Calculated properties

PBE+D3(BJ) run on CdCl2-type nickel iodide, nanosheet, 2 layers thick (remark: not the ground state) finished: ionization energy = 5.09 eV
DFT-PBE run on rhombohedral InGa₂Al₂As₅ (indium gallium aluminum arsenide) [R3m], (112̄0) facet, 6.2 Å slab finished: ionization energy = 5.13 eV
DFT-PBE run on diamond-cubic Ge [Fd-3m], (111) surface, 6.7 Å film, hydrogen-capped finished: ionization energy = 4.68 eV
LAK run on Al2PSb [R3m], (11-20) surface, 12.4 Å film finished: ionization energy = 5.06 eV
DFT-PBEsol run on ZnTe [F-43m], (110) surface, 13.0 Å film finished: ionization energy = 5.14 eV; vs expt.: ionisation energy = 5.76 eV ((110) face)
DFT-r2SCAN run on Ga5PAs2Sb2 [Imm2], (100) surface, 4.2 Å film finished: ionization energy = 5.38 eV
DFT-PBEsol run on trigonal SnSi₂Ge₃ (112̄0) surface [P3m1], 8.1 Å slab, dangling bonds saturated with H finished: ionization energy = 4.53 eV
MS2 run on Sb₂SeTe₂, nanosheet (remark: doubtful) finished: ionization energy = 5.13 eV
DFT (LDA) run on β-gallium selenide, nanosheet, 1-layer-thick film finished: ionization energy = 6.07 eV; vs expt.: GaSe (P-6m2): ionisation energy = 5.4 eV (ultraviolet photoemission in ultrahigh vacuum)
PBE0@PBE run on trigonal GeSi₃ (112̄0) surface [P3m1], 9.6 Å slab, dangling bonds saturated with H finished: ionization energy = 5.34 eV
HSE06@PBE run on monoclinic Hf₂S₃O (001) surface [P2₁], 19.7 Å slab finished: ionization energy = 5.74 eV
HSE06@PBE run on Si (silicon), (001) facet, 9.5 Å slab, dangling bonds saturated with H finished: ionization energy = 5.47 eV
HSE06@PBE run on tetragonal ZnCl₂ (zinc chloride) [I4̄2d], (110) facet, 9.7 Å slab finished: ionization energy = 8.76 eV
PBE+D3(BJ) run on trigonal MgCd₂Te₃ (magnesium cadmium telluride) [P3m1], (112̄0) facet, 9.3 Å slab finished: ionization energy = 5.48 eV
DFT (LDA) run on triclinic Pb₂SeTe (001) surface [P1̄], 21.8 Å slab finished: ionization energy = 4.20 eV
rev-vdW-DF2 run on monoclinic Pt₃S₂Se₄ [C2/m], nanosheet, 1-layer-thick film finished: ionization energy = 5.90 eV